Relaxed structures from a DFT study of interstitial Li in HfZrO4 (Cmmm)

They can include metastable forms and reference structures, such as a clean host or a free molecule. Learned potentials proposed many of the starting structures, and made any amorphous part.

A periodic cell (Hf12LiO48Zr12, charge +1), relaxed in DD-RSH-CAM with forces of up to 0.12 eV/Å left:
73
Lattice="6.855 -6.8707 0 -6.855 -6.8707 0 0 0 -9.7154" pbc="T T T"
O -1.356 -10.294 -9.685
O 4.779 -6.881 -9.686
Hf 3.392 -3.4 -9.692
Hf 0.031 -0.033 -9.692
O 0.009 -12.411 -8.103
Zr 0.016 -10.307 -8.086
O -3.433 -8.975 -8.083
O 3.406 -8.974 -8.104
O 0.017 -8.2 -8.104
Zr -3.411 -6.859 -8.096
Zr 3.408 -6.867 -8.086
O 0.004 -5.553 -8.112
O -3.436 -4.751 -8.113
O 3.415 -4.763 -8.103
Zr -0.021 -3.443 -8.096
O 0.001 -1.328 -8.083
Hf -0.012 -13.721 -6.48
O -1.32 -10.301 -6.463
O 1.331 -10.287 -6.472
Hf 3.431 -10.291 -6.489
O -4.762 -6.868 -6.492
O -2.099 -6.88 -6.474
Hf -0.006 -6.883 -6.49
O 2.093 -6.887 -6.472
O 4.743 -6.873 -6.463
Hf 3.435 -3.453 -6.48
O -1.332 -3.425 -6.474
O 1.33 -3.434 -6.492
O 0.029 -12.397 -4.852
Zr 0.012 -10.283 -4.851
O -3.443 -8.988 -4.858
Zr -3.466 -6.901 -4.882
O 0.011 -5.519 -4.891
O -3.444 -4.784 -4.891
O 3.394 -4.777 -4.852
Zr 0.033 -3.403 -4.882
O 0.011 -1.315 -4.859
O 3.412 -9.001 -4.827
O 0.011 -8.173 -4.827
Zr 3.411 -6.892 -4.849
O -1.344 -10.326 -3.256
Hf -6.841 -6.867 -3.251
O -2.119 -6.831 -3.255
Hf -0.076 -6.75 -3.269
O 4.767 -6.848 -3.255
Hf -3.357 -3.553 -3.268
O -1.314 -3.472 -3.254
Hf 3.407 -3.437 -3.251
O 1.34 -10.258 -3.182
O -4.757 -6.864 -3.232
O 2.083 -6.915 -3.182
O 1.325 -3.44 -3.232
Li 1.71 -8.59 -2.428
O 3.38 -8.968 -1.678
O 0.043 -8.206 -1.678
O -0.04 -12.43 -1.609
Zr -0.131 -10.385 -1.591
O -3.417 -8.979 -1.627
Zr -3.422 -6.886 -1.611
Zr 3.552 -6.79 -1.591
O -0.026 -5.53 -1.605
O -3.405 -4.774 -1.604
O 3.464 -4.744 -1.609
Zr -0.011 -3.418 -1.611
O -0.014 -1.324 -1.627
O 1.301 -10.293 -0.034
Hf 3.402 -10.29 -0.013
O -4.746 -6.882 -0.004
O -2.084 -6.9 -0.006
Hf 0.022 -6.883 -0.013
O 2.122 -6.88 -0.034
O -1.348 -3.403 -0.006
O 1.315 -3.423 -0.004

A periodic cell (Hf12LiO48Zr12, net moment 1 μB), relaxed in DD-RSH-CAM with forces of up to 0.19 eV/Å left:
73
Lattice="6.855 -6.8707 0 -6.855 -6.8707 0 0 0 -9.7154" pbc="T T T"
Hf -3.457 -10.259 -9.697
O -1.351 -10.31 -9.677
Hf -6.824 -6.887 -9.703
O -2.1 -6.865 -9.71
Hf -0.011 -6.84 -9.703
Hf -3.42 -3.44 -9.712
O -1.329 -3.418 -9.707
O 4.867 -6.884 -9.573
O 0.064 -12.382 -8.104
Zr 0.032 -10.28 -8.094
O -3.427 -8.972 -8.074
O 3.419 -8.988 -8.1
O -0.024 -8.186 -8.09
Zr -3.433 -6.863 -8.083
Zr 3.386 -6.874 -8.149
O 0.007 -5.522 -8.101
O -3.444 -4.753 -8.102
O 3.385 -4.754 -8.119
Zr 0.01 -3.411 -8.088
O 0.049 -1.319 -8.072
Hf -0.041 -13.696 -6.479
O -1.31 -10.319 -6.473
O 1.34 -10.267 -6.474
Hf 3.438 -10.287 -6.481
O -4.755 -6.853 -6.478
Hf 0.012 -6.859 -6.48
O 2.077 -6.873 -6.465
O -2.1 -6.842 -6.476
O 4.748 -6.849 -6.466
Hf 3.443 -3.467 -6.476
O -1.323 -3.423 -6.477
O 1.337 -3.439 -6.479
Zr 0.032 -10.273 -4.853
O -3.429 -8.977 -4.874
O 3.432 -8.992 -4.856
O -0.027 -8.179 -4.862
Zr -3.446 -6.869 -4.872
O 0.006 -5.516 -4.862
O -3.448 -4.755 -4.858
Zr 0.018 -3.405 -4.871
O 0.038 -1.315 -4.876
O 0.067 -12.378 -4.848
Zr 3.398 -6.883 -4.832
O 3.385 -4.757 -4.84
O 4.835 -6.848 -3.355
Hf -3.454 -10.275 -3.256
O -1.347 -10.317 -3.273
Hf -6.845 -6.878 -3.253
Hf -0.018 -6.816 -3.259
O 1.329 -10.185 -3.153
O 2.062 -6.984 -3.198
O -4.739 -6.868 -3.235
O -2.102 -6.851 -3.249
Hf -3.402 -3.455 -3.249
O -1.324 -3.423 -3.249
O 1.325 -3.422 -3.232
Li 1.728 -8.475 -1.762
O 0.011 -12.41 -1.619
Zr -0.149 -10.385 -1.613
O -3.412 -8.961 -1.623
O 3.46 -8.97 -1.623
O -0.042 -8.198 -1.631
Zr -3.41 -6.861 -1.621
Zr 3.611 -6.758 -1.584
O -0.021 -5.523 -1.618
O -3.409 -4.757 -1.619
O 3.466 -4.707 -1.613
Zr -0.017 -3.419 -1.618
O 0.017 -1.328 -1.623
O 1.318 -10.216 -0.074
O 2.047 -6.994 -0.057
O -4.73 -6.872 -0.003
O 1.323 -3.416 -0.007

A periodic cell (Hf12LiO48Zr12, charge -1, net moment 2 μB), relaxed in DD-RSH-CAM with forces of up to 0.12 eV/Å left:
73
Lattice="6.855 -6.8707 0 -6.855 -6.8707 0 0 0 -9.7154" pbc="T T T"
Hf -3.429 -10.26 -9.7
Hf -6.81 -6.881 -9.705
O -2.103 -6.87 -9.71
Hf -0.018 -6.85 -9.703
Hf -3.43 -3.445 -9.708
O -1.324 -3.429 -9.703
O -1.382 -10.325 -9.64
O 4.881 -6.87 -9.597
Zr 3.384 -6.868 -8.158
O 0.073 -12.394 -8.107
Zr 0.027 -10.283 -8.106
O -3.443 -8.966 -8.071
O 3.449 -8.98 -8.104
O -0.031 -8.179 -8.091
Zr -3.432 -6.867 -8.079
O 0.015 -5.531 -8.102
O -3.427 -4.759 -8.1
O 3.361 -4.758 -8.116
Zr 0.017 -3.415 -8.087
O 0.048 -1.317 -8.071
Hf -0.039 -13.69 -6.483
Hf -3.385 -10.336 -6.472
O -1.326 -10.328 -6.495
O 1.359 -10.272 -6.504
Hf 3.418 -10.283 -6.484
O -2.099 -6.852 -6.472
Hf 0.013 -6.873 -6.476
O 2.075 -6.883 -6.452
O -4.755 -6.845 -6.479
O 4.755 -6.829 -6.456
O -1.322 -3.431 -6.482
O 1.333 -3.438 -6.48
O -3.469 -8.968 -4.883
O 3.468 -8.978 -4.865
O -0.019 -8.169 -4.851
Zr -3.447 -6.871 -4.871
O 0.011 -5.52 -4.861
O -3.436 -4.756 -4.859
Zr 0.018 -3.409 -4.878
O 0.025 -1.315 -4.882
O 0.075 -12.395 -4.839
Zr 0.047 -10.285 -4.791
Zr 3.401 -6.876 -4.843
O 3.355 -4.762 -4.843
O -1.445 -10.278 -3.338
O -2.101 -6.848 -3.254
Hf -0.009 -6.82 -3.256
O 4.82 -6.826 -3.324
Hf -3.39 -3.444 -3.258
Hf 0.008 -0.017 -3.253
O 2.076 -6.984 -3.182
O -4.742 -6.87 -3.234
O -1.313 -3.418 -3.248
O 1.301 -3.419 -3.233
Hf 3.39 -3.402 -3.248
O 1.412 -10.109 -3.14
Zr -0.143 -10.386 -1.677
Li 1.725 -8.539 -1.726
O 0.022 -12.432 -1.628
O -3.436 -8.952 -1.62
O 3.505 -8.958 -1.609
O -0.067 -8.193 -1.642
Zr -3.402 -6.859 -1.625
Zr 3.596 -6.761 -1.558
O -0.02 -5.524 -1.614
O -3.402 -4.757 -1.625
O 3.415 -4.72 -1.609
Zr -0.019 -3.423 -1.611
O 0.013 -1.329 -1.619
O 2.033 -7.031 -0.097
O 1.349 -10.196 -0.043
O -4.721 -6.863 -0.004
O 1.32 -3.412 -0.005

A periodic cell (Hf12LiO48Zr12, net moment 1 μB), relaxed in DD-RSH-CAM with forces of up to 0.14 eV/Å left:
73
Lattice="6.855 -6.8707 0 -6.855 -6.8707 0 0 0 -9.7154" pbc="T T T"
O -1.356 -10.303 -9.682
O 2.07 -6.88 -9.685
Hf 3.39 -3.407 -9.697
Hf 0.009 -0.029 -9.7
O 4.836 -6.869 -9.595
O 0.041 -12.401 -8.097
Zr 0.019 -10.307 -8.085
O -3.434 -8.978 -8.082
O 3.408 -8.988 -8.107
O -0.013 -8.204 -8.102
Zr -3.415 -6.861 -8.096
Zr 3.408 -6.87 -8.116
O -0.024 -5.541 -8.109
O -3.436 -4.751 -8.113
O 3.408 -4.751 -8.103
Zr -0.019 -3.437 -8.096
O 0.028 -1.331 -8.078
O -1.321 -10.316 -6.464
O 1.332 -10.276 -6.473
Hf 3.431 -10.285 -6.49
O -4.757 -6.867 -6.493
O -2.103 -6.874 -6.476
Hf 0.011 -6.881 -6.494
O 2.078 -6.886 -6.474
O 4.757 -6.868 -6.462
Hf 6.821 -6.844 -6.478
Hf 3.438 -3.458 -6.479
O -1.332 -3.412 -6.475
O 1.33 -3.446 -6.493
O 0.056 -12.387 -4.852
O -3.444 -8.988 -4.862
Zr -3.466 -6.898 -4.884
O -0.01 -5.512 -4.894
O -3.444 -4.781 -4.889
Zr 0.034 -3.398 -4.883
O 0.05 -1.321 -4.868
Zr 0.018 -10.28 -4.85
O 3.415 -9.014 -4.837
O -0.029 -8.181 -4.846
Zr 3.402 -6.887 -4.82
O 3.388 -4.766 -4.846
O 4.834 -6.886 -3.354
O -1.345 -10.328 -3.259
O -2.122 -6.843 -3.254
Hf -0.069 -6.759 -3.279
Hf -3.363 -3.539 -3.27
O -1.314 -3.459 -3.257
Hf 0.001 -13.737 -3.245
O 1.339 -10.229 -3.179
O 2.022 -6.959 -3.248
O -4.748 -6.867 -3.236
O 1.324 -3.443 -3.234
Hf 3.406 -3.434 -3.246
Li 1.71 -8.567 -2.349
O 3.393 -8.988 -1.673
O 0.018 -8.21 -1.667
O 0.003 -12.415 -1.613
Zr -0.137 -10.383 -1.592
O -3.418 -8.974 -1.625
Zr -3.426 -6.883 -1.613
Zr 3.552 -6.803 -1.606
O -0.033 -5.527 -1.613
O -3.406 -4.775 -1.61
O 3.457 -4.724 -1.611
Zr -0.014 -3.421 -1.614
O 0.016 -1.335 -1.625
O 1.301 -10.281 -0.037
Hf 3.401 -10.294 -0.015
O -4.741 -6.878 -0.002
O -2.091 -6.894 -0.007
Hf 0.025 -6.88 -0.01
O -1.346 -3.402 -0.007
O 1.313 -3.429 -0.004

A periodic cell (Hf12LiO48Zr12, net moment 1 μB), relaxed in HSE06 with forces of up to 0.10 eV/Å left:
73
Lattice="6.855 -6.8707 0 -6.855 -6.8707 0 0 0 -9.7154" pbc="T T T"
Hf -3.443 -10.274 -9.701
O 1.358 -10.298 -9.704
Hf -6.815 -6.901 -9.695
O 4.791 -6.874 -9.676
O -1.412 -10.309 -9.603
O 0.021 -12.423 -8.105
Zr 0.024 -10.307 -8.116
O -3.457 -8.972 -8.078
O 3.441 -8.969 -8.103
O 0.02 -8.194 -8.108
Zr -3.407 -6.867 -8.096
Zr 3.405 -6.869 -8.084
O 0.009 -5.554 -8.112
O -3.403 -4.766 -8.111
O 3.385 -4.777 -8.1
Zr -0.014 -3.447 -8.094
O 0.007 -1.332 -8.08
Hf -0.013 -13.716 -6.48
Hf -3.392 -10.335 -6.478
O -1.333 -10.309 -6.462
O 1.357 -10.291 -6.475
Hf 3.416 -10.294 -6.495
O -4.764 -6.86 -6.495
O -2.091 -6.895 -6.474
Hf -0.004 -6.896 -6.489
O 2.089 -6.902 -6.472
O 4.751 -6.86 -6.464
O -1.329 -3.432 -6.474
O 1.336 -3.439 -6.495
O -3.48 -8.984 -4.868
Zr -3.464 -6.909 -4.882
O 0.019 -5.522 -4.893
O -3.418 -4.797 -4.898
O 3.37 -4.792 -4.851
Zr 0.04 -3.407 -4.885
O 0.016 -1.319 -4.863
O 0.041 -12.408 -4.846
Zr 0.03 -10.291 -4.82
O 3.456 -8.995 -4.842
O 0.014 -8.166 -4.833
Zr 3.405 -6.898 -4.849
O -1.411 -10.288 -3.348
O -2.108 -6.849 -3.258
Hf -0.061 -6.762 -3.271
O 4.779 -6.847 -3.264
Hf -3.359 -3.553 -3.279
O -1.309 -3.462 -3.255
O 1.407 -10.223 -3.232
Hf -6.832 -6.871 -3.248
O -4.756 -6.861 -3.231
O 2.085 -6.942 -3.175
O 1.322 -3.438 -3.234
Hf 3.421 -3.441 -3.244
Li 1.72 -8.607 -2.346
O 3.417 -8.964 -1.669
O 0.029 -8.196 -1.673
O -0.03 -12.446 -1.61
Zr -0.134 -10.373 -1.608
O -3.445 -8.969 -1.626
Zr -3.41 -6.885 -1.614
Zr 3.573 -6.796 -1.592
O -0.022 -5.53 -1.607
O -3.393 -4.781 -1.61
O 3.422 -4.763 -1.611
Zr -0.004 -3.422 -1.613
O -0.01 -1.332 -1.626
Hf 3.404 -10.295 -0.011
O -4.744 -6.875 -0.004
O -2.074 -6.907 -0.006
Hf 0.028 -6.884 -0.014
O 2.123 -6.898 -0.041
O -1.341 -3.411 -0.006
O 1.315 -3.429 -0.002
